* rhombohedral GeSe [R3m], 2D form, 2 layers: rev-vdW-DF2 (remark: doubtful) conduction band minimum below the vacuum level 4.77 eV [experiment: GeSe (Pnma): electron affinity = 4.27 eV (ionisation energy less the band gap)]
* hexagonal AgCl (10-10) surface [P63mc], 14.6 Å film: rSCAN conduction band minimum below the vacuum level 4.86 eV [experiment: AgCl (Fm-3m): electron affinity = 3 eV]